First-principles data

As measured, CsF (Fm-3m) has a C44 of 8 GPa (rocksalt, 298 K, room-temperature data). r²SCAN+D4 predicts that rock-salt CsF (Fm-3m) has a single-crystal elastic constant C33 of 52.9 GPa, a single-crystal elastic constant C44 of 7.1 GPa and a single-crystal elastic constant C66 of 7.1 GPa.
Experiment gives BiB3O6 (C2) a band gap of 4.55 eV (single crystal). rVV10 predicts that alpha-BiB3O6 (C2) has a computed E_g of 3.5 eV.
Measurements on Mo5Si3 (I4/mcm) find a = 9.648, c = 4.903 Å (tetragonal D8m (W5Si3 type), 300 K, powder XRD refinement). rev-vdW-DF2 gives tetragonal pentamolybdenum trisilicide an a-axis lattice constant of 9.661 Å and a c of 4.901 Å.
DFT (r2SCAN) predicts that L12 Zr3Al has a cohesive energy (E_c) of 5.47 eV atom⁻¹.
Experiment gives RbH (Fm-3m) a = 6.04 Å (NaCl type (B1)). B3LYP gives rock-salt RbH (Fm-3m) an a-axis lattice constant of 6.086 Å.
Experiment gives Sr4V2O4(Se2O5)(SeO3)4 (Fdd2) a volume of 14.90 Å³/atom (296 K, diffraction). DFT (PBEsol) predicts that Sr4V2O4(Se2O5)(SeO3)4 (Fdd2) has a V/N of 15 Å³/atom.
r²SCAN+D3 gives δ′-LiAl3 (Pm-3m) a V/N of 16 Å³/atom.
In the lab, Bi (R-3m) shows a bulk modulus of 31.5 GPa (I). BEEF-vdW gives alpha-elemental bismuth a bulk modulus B of 25 GPa.
Measurements on CeNi2Al3 (P6/mmm) find a = 5.28, c = 4.04 Å (CaCu5 type superstructure). DFT (PBE) gives CeNi2Al3 (P6/mmm) an a-axis lattice constant of 5.291 Å and a c of 4.043 Å.
In experiments on Ag7AsS6 (P213), the volume is 20.52 Å³/atom (diffraction). r²SCAN+D4 predicts that Ag7AsS6 (P213) has a V/N of 20 Å³/atom.
r²SCAN+rVV10 predicts that A15 Mo3Al (Pm-3n) has an E_f of -0.2 eV atom⁻¹.
When Cs2Ag2TiS4 (P42/mcm) is measured, the volume is 27.35 Å³/atom (153 K, diffraction). r²SCAN+D4 gives Cs2Ag2TiS4 (P42/mcm) a V/N of 28 Å³/atom.
PBE+D3 predicts that lithiophilite (lithium manganese(II) phosphate) (remark: D3 may have made this false) has a computed E_g of 2.4 eV.
DFT (PBEsol) gives Mn3Ta2O8 (I41/a) a computed smallest direct gap of 1.52 eV.
DFT (r2SCAN) predicts that ferrous aluminate (Fd-3m) has a computed smallest direct gap of 0.82 eV.
Experimentally, ZnSe (F-43m) has a volume of 22.76 Å³/atom (diffraction). vdW-DF3-opt2 gives zinc-blende ZnSe (F-43m) a V/N of 23 Å³/atom.